First-principles data

Crystal, Space group, Method, Bulk modulus [GPa], expt.
Ta6B4C5, #12, r²SCAN, 320, -
Ta5NbC6, #12, r²SCAN, 335, -
WMo2Ni3Pd3, Pmmm, r²SCAN, 252, -
FeNiB, #5, r²SCAN, 241, -
Al7O10, #12, r²SCAN, 142, -
Na3As, Fm-3m, r2SCAN+rVV10, 28, "Na3As (α, P63/mmc): bulk modulus 24.5 GPa"
VCoRuGa, F-43m, r²SCAN, 222, -
OsSbO4, #15, r²SCAN, 116, -
NaBiS2, #13, r2SCAN+rVV10, 51, -
Ni3InSnSe2, R-3m, r²SCAN, 82, -
α-CoV2O6, C2/m, r2SCAN+U+rVV10, 100, -
LiTa3C2S2, #166, r²SCAN, 163, -
KSr2PCl2, P63/mmc, r²SCAN, 28, -
YZrCo2, Amm2, PBEsol, 99, -
CO2, #166, r2SCAN+rVV10, 11, CO2 (Pa-3): bulk modulus 8 GPa (from measured speeds of sound)
Mg18GeSe6S13, R3, r2SCAN+rVV10, 76, -